Simulation summary

When WTaS2Se2 (No. 156) (-1.5% uniaxial strain along [11-20]) is calculated with PBE+D3(BJ), the calculated band-gap energy is 0.00 eV.
When Al10TaW (No. 149) is calculated with RPBE, the calculated band-gap energy is 0.00 eV.
When ordered InP0.6As0.4 (No. 119) is calculated with B3LYP, the calculated band-gap energy is 0.70 eV. In experiments on InP0.6As0.4 (alloy, F-43m), the band gap is 0.93 eV (film, 4 K, photoluminescence).
We ran GW (G0W0@PBE) on Sn2SSe (Pmn21) (-1% biaxial strain in the (010) plane) and found that its calculated band-gap energy is 0.73 eV.